Simulation summary

When SrSiO3 in P-1 is calculated with r²SCAN, the mean linear thermal expansion (1000 K) is 9.9 ppm/K.

When β-WB is calculated with r²SCAN, the mean linear thermal expansion (1000 K) is 7.1 ppm/K and the mean linear thermal expansion (1300 K) is 7.2 ppm/K.

We ran r²SCAN on Y5Si3 in P63/mcm and found that its mean linear thermal expansion (1000 K) is 10.2 ppm/K.

We ran r2SCAN+rVV10 on In3Te4 in R-3m and found that its mean linear thermal expansion (100 K) is 18.0 ppm/K, its mean linear thermal expansion (200 K) is 19.6 ppm/K, its mean linear thermal expansion (300 K) is 19.9 ppm/K, its mean linear thermal expansion (400 K) is 20.0 ppm/K and its mean linear thermal expansion (500 K) is 20.0 ppm/K.

When MgHgSi2As4 in I-4 is calculated with r²SCAN, the mean linear thermal expansion (100 K) is 2.2 ppm/K, the mean linear thermal expansion (200 K) is 4.9 ppm/K, the mean linear thermal expansion (300 K) is 6.0 ppm/K, the mean linear thermal expansion (400 K) is 6.4 ppm/K, the mean linear thermal expansion (500 K) is 6.6 ppm/K and the mean linear thermal expansion (700 K) is 6.8 ppm/K.

We ran r²SCAN on HfSiO4 in I41/amd and found that its mean linear thermal expansion (1000 K) is 4.4 ppm/K and its mean linear thermal expansion (1300 K) is 4.5 ppm/K.

When Zr3O in R-3c is calculated with r²SCAN, the mean linear thermal expansion (100 K) is 3.5 ppm/K, the mean linear thermal expansion (200 K) is 5.9 ppm/K, the mean linear thermal expansion (300 K) is 6.8 ppm/K, the mean linear thermal expansion (400 K) is 7.2 ppm/K, the mean linear thermal expansion (500 K) is 7.5 ppm/K and the mean linear thermal expansion (700 K) is 7.7 ppm/K.

When alpha-quartz SiO2 in P3221 is calculated with r²SCAN, the mean linear thermal expansion (1000 K) is 10.7 ppm/K and the mean linear thermal expansion (1300 K) is 10.9 ppm/K.

When HfMoSi in Pnma is calculated with r²SCAN, the mean linear thermal expansion (100 K) is 3.4 ppm/K, the mean linear thermal expansion (200 K) is 5.4 ppm/K, the mean linear thermal expansion (300 K) is 6.1 ppm/K, the mean linear thermal expansion (400 K) is 6.5 ppm/K, the mean linear thermal expansion (500 K) is 6.6 ppm/K and the mean linear thermal expansion (700 K) is 6.8 ppm/K.

We ran r²SCAN on ZnS in P3m1 and found that its mean linear thermal expansion (1300 K) is 7.5 ppm/K.

We ran r²SCAN on Tb2FeC4 in Ibam and found that its mean linear thermal expansion (1000 K) is 9.0 ppm/K and its mean linear thermal expansion (1300 K) is 9.1 ppm/K.

In the lab, SrF2 (Fm-3m) shows a linear thermal expansion coefficient of 19 10⁻⁶/K (295 K). When cubic SrF2 is calculated with r²SCAN, the mean linear thermal expansion (100 K) is 9.4 ppm/K, the mean linear thermal expansion (200 K) is 15.8 ppm/K, the mean linear thermal expansion (300 K) is 17.7 ppm/K, the mean linear thermal expansion (400 K) is 18.5 ppm/K, the mean linear thermal expansion (500 K) is 18.9 ppm/K and the mean linear thermal expansion (700 K) is 19.2 ppm/K.

We ran r²SCAN on Ti5Al2C3 in R-3m and found that its mean linear thermal expansion (100 K) is 2.4 ppm/K, its mean linear thermal expansion (200 K) is 5.2 ppm/K, its mean linear thermal expansion (300 K) is 6.6 ppm/K, its mean linear thermal expansion (400 K) is 7.3 ppm/K, its mean linear thermal expansion (500 K) is 7.7 ppm/K and its mean linear thermal expansion (700 K) is 8.0 ppm/K.

Measurements on ScAl3 (Pm-3m) find a linear thermal expansion coefficient of 16 10⁻⁶/K (polycrystal, 298 to 1173 K, push-rod dilatometry). We ran r²SCAN on L12 ScAl3 and found that its mean linear thermal expansion (100 K) is 5.5 ppm/K, its mean linear thermal expansion (200 K) is 10.6 ppm/K, its mean linear thermal expansion (300 K) is 12.3 ppm/K, its mean linear thermal expansion (400 K) is 13.0 ppm/K, its mean linear thermal expansion (500 K) is 13.3 ppm/K and its mean linear thermal expansion (700 K) is 13.7 ppm/K.

When Cr3SnN in P-4m2 is calculated with r²SCAN, the mean linear thermal expansion (100 K) is 6.3 ppm/K, the mean linear thermal expansion (200 K) is 9.8 ppm/K, the mean linear thermal expansion (300 K) is 11.2 ppm/K, the mean linear thermal expansion (400 K) is 11.9 ppm/K, the mean linear thermal expansion (500 K) is 12.2 ppm/K and the mean linear thermal expansion (700 K) is 12.5 ppm/K.

When cubic Ti2C is calculated with r²SCAN, the mean linear thermal expansion (1000 K) is 5.7 ppm/K and the mean linear thermal expansion (1300 K) is 5.7 ppm/K.

We ran r²SCAN on V5S8 in C2/m and found that its mean linear thermal expansion (1000 K) is 12.1 ppm/K.

When Sc6Pd7Al16 in Fm-3m is calculated with r²SCAN, the mean linear thermal expansion (1000 K) is 12.8 ppm/K and the mean linear thermal expansion (1300 K) is 12.9 ppm/K.

When cubic Hf3N4 in I-43d is calculated with r²SCAN, the mean linear thermal expansion (100 K) is 6.0 ppm/K, the mean linear thermal expansion (200 K) is 8.6 ppm/K, the mean linear thermal expansion (300 K) is 9.9 ppm/K, the mean linear thermal expansion (400 K) is 10.6 ppm/K, the mean linear thermal expansion (500 K) is 11.0 ppm/K and the mean linear thermal expansion (700 K) is 11.3 ppm/K.

We ran r²SCAN on Nb2O2F3 in C2/c and found that its mean linear thermal expansion (1000 K) is 4.7 ppm/K and its mean linear thermal expansion (1300 K) is 4.8 ppm/K.

Measurements on SnTe (Fm-3m) find a linear thermal expansion coefficient of 21 10⁻⁶/K (cubic, 270 K). We ran r2SCAN+rVV10 on rock-salt SnTe in Fm-3m and found that its mean linear thermal expansion (100 K) is 23.0 ppm/K, its mean linear thermal expansion (200 K) is 24.0 ppm/K, its mean linear thermal expansion (300 K) is 25.0 ppm/K, its mean linear thermal expansion (400 K) is 25.0 ppm/K, its mean linear thermal expansion (500 K) is 25.0 ppm/K and its mean linear thermal expansion (700 K) is 25.0 ppm/K.

We ran r2SCAN+rVV10 on MgAl2Se4 in R-3m and found that its mean linear thermal expansion (100 K) is 4.9 ppm/K, its mean linear thermal expansion (200 K) is 7.8 ppm/K, its mean linear thermal expansion (300 K) is 8.7 ppm/K, its mean linear thermal expansion (400 K) is 9.1 ppm/K, its mean linear thermal expansion (500 K) is 9.3 ppm/K and its mean linear thermal expansion (700 K) is 9.5 ppm/K.

Experiment gives TaN (hcp) a linear thermal expansion coefficient of 3.6 10⁻⁶/K. We ran r²SCAN on WC-type TaN and found that its mean linear thermal expansion (100 K) is 1.5 ppm/K, its mean linear thermal expansion (200 K) is 3.2 ppm/K, its mean linear thermal expansion (300 K) is 4.2 ppm/K, its mean linear thermal expansion (400 K) is 4.8 ppm/K, its mean linear thermal expansion (500 K) is 5.1 ppm/K and its mean linear thermal expansion (700 K) is 5.4 ppm/K.

We ran r2SCAN+rVV10 on CuAu-ordered GaSb0.5As0.5 in P-4m2 and found that its mean linear thermal expansion (100 K) is 3.2 ppm/K, its mean linear thermal expansion (200 K) is 5.8 ppm/K, its mean linear thermal expansion (300 K) is 6.5 ppm/K, its mean linear thermal expansion (400 K) is 6.8 ppm/K, its mean linear thermal expansion (500 K) is 6.9 ppm/K and its mean linear thermal expansion (700 K) is 7.1 ppm/K.